Task: estimate the PBE result for rhombohedral lanthanum gallate.
Answer: a-axis lattice constant 5.600 Å, unit-cell parameter c 13.46 Å, density 6.992 g/cm^3, average nearest-neighbor distance 2.087 Å and average distance d_avg from La to the 3 nearest atoms 2.408 Å
Measurements on it find a = 5.543, c = 13.433 Å (diffraction). Measurements on LaGaO3 (perovskite, Pnma) find a density of 7.208 g/cm³ (from unit-cell volume).

Q: What does PBEsol give for tungsten-site zirconium (site 2 of 3) in trigonal ordered W0.75Mo0.25B2 (P3m1) (16.7% Zr-doped)?
A: The a-axis lattice constant is 3.013 Å, the unit-cell parameter c is 14.12 Å, the mean dopant–neighbour distance over the 10 closest atoms is 2.500 Å and the per-atom volume change ΔV/V_0 is 2.186 %.

Task: estimate the r2SCAN result for carbon-site nitrogen in trigonal HfWC (P3m1) (on 1 of 9 sublattice sites).
Answer: a-axis lattice constant 3.113 Å, unit-cell parameter c 4.979 Å, mean dopant–neighbour distance over the 6 closest atoms 2.199 Å and per-atom volume change ΔV/V_0 -0.359 %

Q: What does PBEsol give for orthorhombic TaVO4 (Cmmm)?
A: The a-axis lattice constant is 6.549 Å, the lattice constant b is 6.654 Å, the unit-cell parameter c is 2.995 Å, the density is 7.529 g/cm^3, the average nearest-neighbor distance is 1.985 Å and the minimum interatomic distance is 1.978 Å.

Q: What does LDA give for monoclinic Ru2CoPtSi8 (P2/m)?
A: The a-axis lattice constant is 6.898 Å, the lattice constant b is 3.819 Å, the unit-cell parameter c is 6.933 Å, the density is 6.629 g/cm^3, the average nearest-neighbor distance is 2.337 Å and the β angle of the conventional unit cell is 111.0 degrees.

Q: What does PBE give for arsenic-site tin (site 3 of 3) in triclinic Al6PAs3Sb2 (P1) (on 1 of 6 sublattice sites)?
A: The a-axis lattice constant is 4.158 Å, the lattice constant b is 7.208 Å, the unit-cell parameter c is 11.12 Å, the mean dopant–neighbour distance over the 4 closest atoms is 2.622 Å and the per-atom volume change ΔV/V_0 is 2.230 %.

Q: What does PBE give for titanium-site vanadium in orthorhombic GeTiO4 (Cmmm) (on 1 of 4 sublattice sites)?
A: The a-axis lattice constant is 6.459 Å, the lattice constant b is 6.471 Å, the unit-cell parameter c is 2.915 Å, the mean dopant–neighbour distance over the 6 closest atoms is 1.943 Å and the per-atom volume change ΔV/V_0 is -0.964 %.

Q: What does PBE give for oxygen-site sulfur (next to 6 Mg) in cubic ordered Mg0.75Zn0.25O (Pm-3m) (on 1 of 16 sublattice sites)?
A: The a-axis lattice constant is 4.348 Å, the mean dopant–neighbour distance over the 6 closest atoms is 2.335 Å and the per-atom volume change ΔV/V_0 is 5.223 %.

Task: estimate the PBEsol result for arsenic-site sulfur (site 2 of 5) in trigonal In4Ga2PAs5 (P3m1) (on 1 of 15 sublattice sites).
Answer: a-axis lattice constant 4.184 Å, unit-cell parameter c 20.56 Å, mean dopant–neighbour distance over the 4 closest atoms 2.621 Å and per-atom volume change ΔV/V_0 0.337 %

Q: What does r2SCAN give for triclinic ordered In0.25Ga0.75P0.75Sb0.25 (P1)?
A: The a-axis lattice constant is 4.044 Å, the lattice constant b is 7.031 Å, the unit-cell parameter c is 7.020 Å, the density is 4.750 g/cm^3, the average nearest-neighbor distance is 2.410 Å and the average distance d_avg from Sb to the 4 nearest atoms is 2.609 Å.

Task: estimate the PBEsol result for cadmium-site zinc in tetragonal Sc2CdS4 (I41/amd) (on 1 of 4 sublattice sites).
Answer: a-axis lattice constant 7.498 Å, unit-cell parameter c 10.60 Å, mean dopant–neighbour distance over the 4 closest atoms 2.361 Å and per-atom volume change ΔV/V_0 -1.922 %

Task: estimate the PBE+D3(BJ) result for monoclinic ordered W0.75Mo0.25S0.5Se1.5 (Pm).
Answer: a-axis lattice constant 5.622 Å, lattice constant b 3.247 Å and unit-cell parameter c 12.64 Å

Q: What does PBE+D3(BJ) give for monoclinic indium monoselenide?
A: The a-axis lattice constant is 11.89 Å, the lattice constant b is 4.140 Å, the unit-cell parameter c is 4.502 Å, the density is 6.212 g/cm^3, the average nearest-neighbor distance is 2.689 Å and the β angle of the conventional unit cell is 110.8 degrees.
Experiment gives InSe (rhombohedral, R3m) a density of 5.53 g/cm³.

Q: What does PBEsol give for Ge2SiN4 (I-42d)?
A: The a-axis lattice constant is 6.733 Å and the unit-cell parameter c is 6.613 Å.

Q: What does PBEsol give for silicon-site aluminum (site 8 of 8) in rhombohedral ordered Sn0.2Si0.8 (R3m) (on 1 of 32 sublattice sites)?
A: The a-axis lattice constant is 3.990 Å, the unit-cell parameter c is 49.45 Å, the mean dopant–neighbour distance over the 4 closest atoms is 2.439 Å and the per-atom volume change ΔV/V_0 is 0.425 %.

Q: What does PBEsol give for carbon-site boron in rhombohedral Zr2CN (R-3m) (14.3% B-doped)?
A: The a-axis lattice constant is 3.272 Å, the unit-cell parameter c is 16.04 Å, the mean dopant–neighbour distance over the 6 closest atoms is 2.337 Å and the per-atom volume change ΔV/V_0 is 0.816 %.